According to PET-OMat-S (machine-learned potential), Au₂Sb (space group P4/nmm) has a volume of 21 Å³/atom.
According to DFT (PBEsol), CdTe₄Zn₃ (space group Cm) (remark: doubtful) has a mean electronic relative permittivity of 8.851 and a long-wavelength refractive index (mean over directions) of 2.975.
At the r2SCAN meta-GGA level, Al8As7Sb (space group Pm) shows a hole mass (harmonic mean over directions) of 0.329 m_e.
According to r2SCAN meta-GGA, MgS (space group P3m1) (+1% (0001) biaxial strain) has a volume of 23 Å³/atom. In the lab, unstrained MgS (Fm-3m) shows a volume of 17.61 Å³/atom (diffraction).